Simulation summary

Q: What does r2SCAN give for MnAlO2(01-12) (R-3m)?
A: The ionization potential (IP) is 3.17 eV.

Task: estimate the r²SCAN+U result for NaBa2Fe3O7 (P-42_1m).
Answer: computed band-gap energy 2.85 eV

Q: What does r²SCAN+rVV10 give for Na3AcBi2Se6 (C2/m)?
A: The density ρ is 5.96 g/cm^3, the E_hull (compound itself excluded from the hull) is 1 meV per atom and the cohesive energy Ec is 3.62 eV/atom.

Task: estimate the r2SCAN result for KCaRu4P4 (P4/mmm).
Answer: formation energy from the elements -0.90 eV/atom

Task: estimate the r2SCAN result for La12CoNiSb10Te2 (Pmm2).
Answer: formation energy from the elements -1.43 eV/atom

Task: estimate the r2SCAN result for Ga2O (Pca2_1).
Answer: formation energy from the elements -1.12 eV/atom
Measurements on Ga2O (phase not stated) find a formation enthalpy of -85 kcal/mol (298 K).

Q: What does r2SCAN give for HfRuB2 (Pnma)?
A: The net magnetization is 0.00 μB per atom.

Q: What does r²SCAN+rVV10 give for In2TeS5 (P-1)?
A: The density ρ is 4.43 g/cm^3, the E_hull (compound itself excluded from the hull) is 28 meV per atom and the cohesive energy Ec is 3.35 eV/atom.

Task: estimate the PBEsol+DMFT at 600 K with a fixed double counting, paramagnetic result for Ti3Cr2PdGe3 (Amm2) (double counting: fixed, kelvin: 600).
Answer: paramagnetic DMFT band gap 0.0 eV, mass enhancement m*/m from DFT+DMFT 1.70, Sommerfeld constant per formula unit calculated within DMFT 30.7 mJ/(mol K²), long-lived local magnetic moment (DMFT) 1.00 μB and equal-time local moment from DMFT 2.33 μB

Task: estimate the r2SCAN result for MoPO4 (Cmcm).
Answer: bulk modulus B0 102 GPa

Task: estimate the r2SCAN result for FeCoAg2 (P4/nmm) (remark: the magnetic order is undecided).
Answer: net magnetization 1.18 μB per atom

Q: What does r2SCAN give for GeSi2N4 (Pnma)?
A: The computed smallest valence-to-conduction band separation at the same k-point is 3.80 eV.

Q: What does r2SCAN give for Ba2Bi2OSe4 (P2_12_12_1)?
A: The density ρ is 6.24 g/cm^3, the E_hull (compound itself excluded from the hull) is 7 meV per atom and the cohesive energy Ec is 3.91 eV/atom.

Q: What does r²SCAN+U give for V4O5 (P4_1)?
A: The density ρ is 4.99 g/cm^3 and the E_hull (compound itself excluded from the hull) is 31 meV per atom.

Q: What does PBEsol+DMFT at 600 K, paramagnetic give for cubic PbVO3 (Pm-3m) (double counting: following, bands: pbesol, kelvin: 600)?
A: The paramagnetic DMFT band gap is 0.0 eV, the mass enhancement m*/m from DFT+DMFT is 1.68, the Sommerfeld constant per formula unit calculated within DMFT is 8.3 mJ/(mol K²), the largest persistent on-site moment along one axis in the paramagnetic DMFT solution is 0.43 μB and the maximum instantaneous local moment along a single axis (DMFT) is 1.59 μB.

Task: estimate the r²SCAN+U+rVV10 result for γ-FeO(OH) (Cmc21).
Answer: formation energy from the elements -1.46 eV/atom
As measured, it has a formation enthalpy of -549.6 kJ/mol, or -1.424 eV per atom (at 298 K, by acid-solution calorimetry).

Q: What does PET-MAD, harmonic, on a structure that the potential relaxed and DFT didn't give for CuPdTe3 (P-3m1)?
A: The frequency of the softest zone-centre optic mode with a machine-learning interatomic potential (negative when imaginary) is 16 cm⁻¹, the MLIP highest zone-center phonon frequency without the non-analytical correction is 201 cm⁻¹, the minimum phonon frequency over cell-doubling q-points with a machine-learned interatomic potential (negative values denote imaginary frequencies) is 9 cm⁻¹, the largest imaginary phonon frequency from a machine-learning potential (given as negative, 0 if none) is 0 cm⁻¹, the maximum phonon frequency (machine-learning potential) is 201 cm⁻¹ and the mean phonon frequency ⟨ω⟩ (MLIP) is 118 cm⁻¹.

Q: What does HSE06 give for V2SiO4 (Fd-3m)?
A: The computed band-gap energy is 3.07 eV.

Q: What does r2SCAN give for LiMnPtSn (F-43m)?
A: The largest atom-resolved magnetic moment is 4.09 μB, the magnetization is 0.75 T, the spin polarization ratio at the Fermi energy (absolute value) is 19 % and the energy change from FM to the most stable non-FM ordering is 43 meV per magnetic atom.

Q: What does r²SCAN+rVV10 give for Ni2Cr2Se5 (C2/m) (remark: the magnetic order is undecided)?
A: The largest atom-resolved magnetic moment is 2.89 μB and the magnetization is 0.11 T.

Q: What does r2SCAN give for CoSn2Si2 (P-4m2)?
A: The density ρ is 6.44 g/cm^3, the E_hull (compound itself excluded from the hull) is 356 meV per atom, the cohesive energy Ec is 4.00 eV/atom and the DOS(EF) is 0.39 per eV per atom.

Task: estimate the r2SCAN result for Nb2CoC2 (I4/mmm) (remark: the magnetic order is undecided).
Answer: energy change from FM to the most stable non-FM ordering -2 meV per magnetic atom

Q: What does r2SCAN give for the (10-13) surface of TiMoN2 (P63/mmc)?
A: The specific surface energy is 1.17 J/m^2.

Q: What does r2SCAN give for Sc2Ta2N (P4/nmm)?
A: The formation energy from the elements is -0.74 eV/atom.